DFT results

1. MnPdGe in P-62m, No. 189, ferromagnetic order: r²SCAN magnetic moment per atom 1.23 μB/atom; vs experiment: MnPdGe (P-62m): saturation moment per atom 1.167 μB (powder, 6 K, saturation magnetization)
2. La2Co3 in Cmce, +2.4% uniaxial strain along [001], other dimensions held: r2SCAN+rVV10 magnetic moment per atom 0.53 μB/atom
3. monoclinic nickel tungsten oxide: mBJ magnetic moment per atom 0.33 μB/atom
4. MnCr2O4 in I41md, +3% biaxial strain in the (100) plane, other dimensions held: HSEsol magnetic moment per atom 0.00 μB/atom; vs experiment: unstrained MnCr2O4 (Fd-3m): saturation moment per atom 0.176 μB
5. Rh₃FeO₆ in Cmmm, No. 65: r²SCAN magnetic moment per atom 0.44 μB/atom
6. spinel GeFe₂O₄, +2.4% equibiaxial strain in (110): r²SCAN magnetic moment per atom 1.14 μB/atom
7. Lu₂FeO₄ in Cmce, No. 64: PBE+U magnetic moment per atom 0.00 μB/atom
8. Sc₂V₂CoCu in P4/mmm, No. 123: WC magnetic moment per atom 0.11 μB/atom
9. cesium tetrafluorooxovanadate(V) in Pnma, No. 62: r²SCAN magnetic moment per atom 0.00 μB/atom
10. TaVS₅ in Pmm2, No. 25, at 6 GPa: LDA magnetic moment per atom 0.00 μB/atom
11. TiRuO₄ in P2₁/c, No. 14, at 10 GPa: PBE magnetic moment per atom 0.08 μB/atom
12. ZrFeC₄ in I4/mmm, No. 139: PBE magnetic moment per atom 0.10 μB/atom
13. PbVO₃ in P4mm, No. 99, magnetic moments reversed on every other (100) plane: SCAN magnetic moment per atom 0.00 μB/atom
14. ThFe₄Al₈ in I4/mmm, No. 139, +1.5% strain along [110], no Poisson relaxation: PBEsol magnetic moment per atom 0.40 μB/atom
15. Fe₂CoNi in P4/mmm, No. 123, +0.5% equibiaxial strain in (001): r²SCAN magnetic moment per atom 2.20 μB/atom
16. TiV₄CuBi₂ in I4/mcm, No. 140: PBE magnetic moment per atom 0.00 μB/atom
17. CoNiAl2 in P4/mmm, -3.6% biaxial strain in the (110) plane: LAK magnetic moment per atom 0.31 μB/atom
18. Mn₂Ni₄InGa in R-3m, No. 166, -3.6% strain along [1-100], no Poisson relaxation: PBEsol magnetic moment per atom 0.99 μB/atom; vs experiment: unstrained Mn2Ni4InGa (alloy, Fm-3m): saturation moment per atom 1.034 μB (6 K, SQUID magnetometry)
19. Pd₂Ni₅ in Immm, No. 71, at the lattice parameters of Fe₂Ni₅: PBE magnetic moment per atom 0.57 μB/atom
20. Ti3Ru2Al3 in Pmm2, -1.6% uniaxial strain along [100]: PBEsol magnetic moment per atom 0.00 μB/atom
21. NiPt in P2, No. 3, +1.6% strain along [001], no Poisson relaxation: PBE magnetic moment per atom 0.52 μB/atom; vs experiment: unstrained Ni0.5Pt0.5 (alloy, Fm-3m): saturation moment per atom 0.22 μB (average moment per atom)
22. MnPt₃O₈ in C2/m, No. 12, -1.5% equibiaxial strain in (001): PBE magnetic moment per atom 0.25 μB/atom
23. Ni₂MgGe in Fm-3m, No. 225, at the lattice parameters of Ni₂MgSn: PBEsol magnetic moment per atom 0.00 μB/atom
24. beta-iron(II) sulphate: r²SCAN magnetic moment per atom 0.00 μB/atom
25. CdMnCl₄, 2D sheet: r²SCAN magnetic moment per atom 0.83 μB/atom
26. TiPS₃ in R-3, No. 148: r2SCAN+rVV10 magnetic moment per atom 0.20 μB/atom
27. TaMnFe₄ in P-6m2, No. 187: PBE magnetic moment per atom 1.57 μB/atom
28. α-TeVO₄, uniaxial strain ε = +1.5% along [100]: PBE magnetic moment per atom 0.17 μB/atom
29. Bi₂FeAlO₆ in R3, No. 146, uniaxial strain ε = +2% along [0001]: LDA+U magnetic moment per atom 0.50 μB/atom
30. Hf₃NbFe₈ in P3m1, No. 156, uniaxial strain ε = +0.8% along [0001]: LAK magnetic moment per atom 1.30 μB/atom
31. CsMnAuF₆ in Imma, No. 74: r²SCAN magnetic moment per atom 0.40 μB/atom
32. Sr₂ZrRuO₆ in P4/mmm, No. 123: r2SCAN+rVV10 (remark: not the ground state) magnetic moment per atom 0.21 μB/atom